First-principles data

PBEsol run on MgZn2O3 (I-4m2), +1% (100) biaxial strain finished: volume per atom = 12.0 Å3/atom
PBEsol run on VSn2 (P6422), +3.6% [0001] uniaxial strain finished: volume per atom = 19.4 Å3/atom; vs measured: unstrained VSn2 (Fddd): volume 20.24 Å³/atom (diffraction)
r2SCAN run on ordered Ga0.5Al0.5N (P3m1) (remark: doubtful: it includes the strain energy of another functional's geometry) finished: formation energy = -1.10 eV/atom
PW91 run on ordered NaCl0.75Br0.25 (P4/mmm) (remark: doubtful: it includes the strain energy of another functional's geometry) finished: formation energy = -1.90 eV/atom
TPSS run on RbCu4S3 (P4/mmm) finished: density of states within about 0.2 eV of the Fermi energy = 0.517 states/eV per atom
PBEsol run on YAlN2 (R3m), at 1.5 GPa finished: volume per atom = 13.9 Å3/atom
PET-OMAD-S (machine-learned potential) run on zinc blende aluminum antimonide, +2.4% biaxial strain in (111), no Poisson relaxation finished: strain energy Es = 12.92 meV/atom, mean in-plane stress (negative in compression) = 2.834 GPa
PBE run on Lu2Co12Ge7 (P-6) finished: formation energy = -0.33 eV/atom
rev-vdW-DF2 run on PtPdSi2 (Pmc21), +1% [001] uniaxial strain finished: density of states within about 0.2 eV of the Fermi energy = 0.247 states/eV per atom, strain energy Es = 0.850 meV/atom, stress along the uniaxial loading direction (positive for tension) = 1.769 GPa
PBE+D3(BJ) run on Hf2ZrS6 (C2/m) finished: hole eff. mass (directional harmonic avg.) = 0.650 m_0
revPBE run on Sb2FeGaO6 (R3) finished: maximum local spin moment = 3.915 μ_B
PBE run on Ho6Tb2Fe5C12 (C2/m) finished: volume per atom = 14.1 Å3/atom
revPBE run on Zr2TiVC4 (Pmmm), +3% [100] uniaxial strain finished: calculated band gap = 0.00 eV
PBEsol run on Mn2IrCoGe2 (P-6m2), +2% biaxial strain in the (0001) plane finished: volume per atom = 13.2 Å3/atom
PET-OMAD-S+D3(BJ) (machine-learned potential) run on ordered InSe0.5S0.5 (R3m), +1.5% biaxial strain in (0001), no Poisson relaxation finished: lowest optical phonon frequency at Γ (imaginary shown as negative) = 39.72 cm-1
PBE0@PBE run on SnSSe (P-3m1) finished: calculated band gap = 2.07 eV; vs measured: SnSSe (alloy, P-3m1): band gap 1.59 eV (nanostructure, diffuse reflectance)